a (10-10)-oriented Sc2InGaO6 surface (P-3m1) (8.7 Å thick film) was studied in DFT-HSE06, where its electron affinity χ equals 3.39 eV.
A two-dimensional structure of W2S3Se (Cm) (layer count 2) was studied in HSE06@PBE (remark: doubtful), where its electron affinity χ equals 3.41 eV.
Within DFT-PBE, a (100)-oriented BaCaZr2O6 surface (Imm2) (5.9 Å thick film) (remark: doubtful: the cells may differ in a second way, such as a distortion that only some of them made, so their differences needn't come from the stated change) is found to have an electron affinity χ of 1.55 eV.
Within DFT-HSE06, a (110)-oriented zincblende AlP surface (F-43m) (7.7 Å thick film) is found to have an electron affinity χ of 4.18 eV.
A two-dimensional structure of WMoSe2Te2 (Pm) (layer count 3) was studied in DFT (LDA) (remark: doubtful), where its electron affinity χ equals 4.10 eV.
A two-dimensional structure of SnSSe (C2/m) (layer count 2) was studied in PBE+D3(BJ), where its electron affinity χ equals 5.25 eV.
A two-dimensional structure of HfSSe (C2/m) (thickness 1 layer) was studied in r²SCAN+D3(BJ) (remark: doubtful: the k-points may have missed a band edge, or a crossing of bands), where its electron affinity χ equals 4.96 eV.
Within HSEsol, a (100)-oriented InGa4As5 surface (Imm2) (8.3 Å thick film) is found to have an electron affinity χ of 3.77 eV.
In experiments on Ta2O5 (phase not stated), the electron affinity is 3.2 eV. Within HSEsol, a (001)-oriented B-Ta2O5 surface (C2/c) (8.1 Å thick film) is found to have an electron affinity χ of 5.07 eV.
A two-dimensional structure of ZrMo2O8 (P-3m1) (layer count 2) was studied in r²SCAN+D3(BJ), where its electron affinity χ equals 5.57 eV.
As measured, the (110) surface of AlSb (F-43m) has an electron affinity of 3.6 eV ((110) face, photoelectric threshold minus the band gap). Within LAK, a (110)-oriented AlSb surface (F-43m) (8.7 Å thick film) is found to have an electron affinity χ of 3.79 eV.
Within DFT-PBE, a (11-20)-oriented Al2PAs surface (R3m) (9.9 Å thick film) is found to have an electron affinity χ of 4.58 eV.
A sheet of 1T-HfSe2 (P-3m1) (4 layers) was studied in r²SCAN+rVV10, where its electron affinity χ equals 5.04 eV.
Within DFT-r2SCAN, a (100)-oriented Sr2HfZrO6 surface (I4/m) (11.5 Å thick film) is found to have an electron affinity χ of 1.76 eV.
A two-dimensional structure of BiSbSTe2 (R3m) (thickness 1 layer) was studied in DFT (LDA) (remark: doubtful), where its electron affinity χ equals 4.02 eV.
The (100) surface of Na3HF2 (C2/m) (10.0 Å film) was studied in DFT-PBEsol, where its electron affinity χ equals 0.90 eV.